Simulation summary

In5GaAs5P (Pm)
functional: MACE-MPA-0+D3(BJ) (machine-learned potential)
formation enthalpy: -0.2 eV per atom

orthorhombic Mg10InAs (Amm2), Cd_Mg defect (site 6 of 7), 5% Cd doping
functional: DFT-PBEsol
N(E) within ~0.4 eV of EF: 0.391 states/eV per atom

BiSbIBr5, 2D form
functional: DFT (LDA)
remark: doubtful
electron affinity (EA): 4.4 eV

wurtzite ZnSe, (10-10) slab, 3.4 Å thick film
functional: HSE06@PBE
electron affinity (EA): 3.1 eV
experimental value: ZnSe (F-43m): electron affinity = 4.09 eV (approximate value)

orthorhombic W2Co2BAs (Pmn21), (1 0 0) slab, 5.1 Å thick film
functional: DFT-PBEsol
surface energy: 2.9 J/m²

monoclinic SnPbSi3Ge5 (Cm)
functional: PET-OMat-S (machine-learned potential)
average volume per atom: 25 Å³ per atom

hexagonal Laves phase ScOs2
functional: PET-OMat-S (machine-learned potential)
formation enthalpy: -0.4 eV per atom

cubic BaTiO3 (Pm-3m)
functional: DFT (LDA)
calculated band gap: 1.8 eV
experimental value: band gap = 3.41 eV (thermal gap from high-temperature equilibrium conductivity (above 600 C), conductivity minimum vs PO2)

InGaNAs (R3m)
functional: optB88-vdW
remark: doubtful
N(E) within ~0.4 eV of EF: 0.082 states/eV per atom

monoclinic RuNiGeSi (P21/m)
functional: DFT-PBE
average volume per atom: 14 Å³ per atom

RuTe2, (010)-oriented slab, t ≈ 13 Å, outermost Te atoms replaced with S
functional: DFT-PBEsol
mean nearest-neighbour distance: 2.516 Å
thickness excluding van der Waals radii: 10.52 Å
distance from a substituted site to the nearest host atom in the film: 2.357 Å

hexagonal GeO2 (P63/mmc)
functional: r²SCAN+D3(BJ)
formation enthalpy: -1.6 eV per atom
experimental value: GeO2 (phase not stated): formation enthalpy = -580 kJ/mol (298 K)

trigonal Hf2TiC3 (P-3m1), (10-10) slab, 8.3 Å thick film
functional: DFT-PBEsol
N(E) within ~0.2 eV of EF: 0.543 states/eV per atom

tetragonal Cs2InBiBr4Cl2 (I4/mmm)
functional: DFT-PBE
orientationally averaged effective hole mass (harmonic average): 0.114 m0

monoclinic AlBN2 (Cm), (0 1 0) slab, 5.4 Å thick film
functional: SevenNet-l3i5 (machine-learned potential)
surface energy: 1.5 J/m²

perovskite BaZrS3, (0 0 1) slab, 10.4 Å thick film
functional: HSE06@PBE
calculated minimum direct band gap: 2.112 eV
experimental value: bulk BaZrS3 (distorted perovskite, Pnma): band gap = 1.85 eV (ceramic, optical measurement)

Rb2MnS2 (Ibam), Cu substituting for Mn, 1 in 6
functional: PW91
remark: not the ground state
calculated largest energy gap near the Fermi level: 1.123 eV
calculated ε(lowest unoccupied) − ε(highest occupied): 0.000 eV

monoclinic Sc5InN6 (P2/m), C_N defect (site 3 of 4), 1 of 12 replaced
functional: DFT-PBEsol
remark: doubtful
cell spin magnetic moment: 0.142 μ_B
highest spin magnetic moment among all atomic sites: 0.049 μ_B

V2AlC MAX phase, (11-20) slab, 4.3 Å thick film
functional: SCAN
remark: doubtful: it includes the strain energy of another functional's geometry
surface energy: 2.8 J/m²

rhombohedral Sn3S5Se (R3), 2D form, number of layers: 3
functional: PBEsol+D3(BJ)
remark: doubtful
electron affinity (EA): 5.4 eV

monoclinic ordered Cu2Zn0.5Hg0.5SiSe4 (C2)
functional: DFT-PBE
avg. distance from Hg to its 4 NNs: 2.669 Å
avg. distance from Zn to its 4 NNs: 2.504 Å

CoPdNi2 (C2/m), (010) surface, 6.5 Å film
functional: DFT-PBE
N(E) within ~0.2 eV of EF: 1.359 states/eV per atom
spin polarization P close to the Fermi level: -73.81 %
highest spin magnetic moment among all atomic sites: 2.044 μ_B

rhombohedral ordered ZrCoP0.5Sb0.5 (R3m), Zr_Sb⁰ defect, 24-atom supercell
functional: DFT-PBE
cell spin magnetic moment: 0.902 μ_B
highest spin magnetic moment among all atomic sites: 0.129 μ_B

CdZnSSe (R3m), neutral S vacancy, 28-atom cell, from the pure elements
functional: PET-OMat-S (machine-learned potential)
E_form: 2.4 eV

α-cristobalite SiO2
functional: PET-OMAD-S (machine-learned potential)
average volume per atom: 15 Å³ per atom
experimental value: volume = 14.36 Å³/atom (301 K, diffraction)

orthorhombic TiVO4 (Pmn21)
functional: PBEsol+U
highest spin magnetic moment among all atomic sites: 0.974 μ_B

trigonal In2NAs (P3m1), (11-20) slab, 5.9 Å thick film
functional: DFT-PBE
electron affinity (EA): 4.6 eV

monoclinic ordered In0.5Al0.5P0.5As0.5 (Cc), (0 1 0) slab, 12.2 Å thick film
functional: HSE06@PBE
calculated minimum direct band gap: 2.223 eV

tetragonal ordered GaSb0.5As0.5 (P4mm)
functional: PBE+D3(BJ)
average volume per atom: 22 Å³ per atom

tetragonal LaPd2Sb2 (P4/nmm), (1 0 0) slab, 7.1 Å thick film
functional: DFT-PBE
electron work function: 4.1 eV

BiSbSe2Te (R3m), sheet, 2 layers
functional: RPBE+D3
calculated minimum direct band gap: 0.685 eV
experimental value: bulk BiSbSe2Te (alloy, R-3m): band gap = 0.26 eV (5 K, onset of infrared transmittance)

hexagonal Pt2Sn3 (P63/mmc), (0001) slab, 13.0 Å thick film
functional: DFT-PBE
N(E) within ~0.2 eV of EF: 0.432 states/eV per atom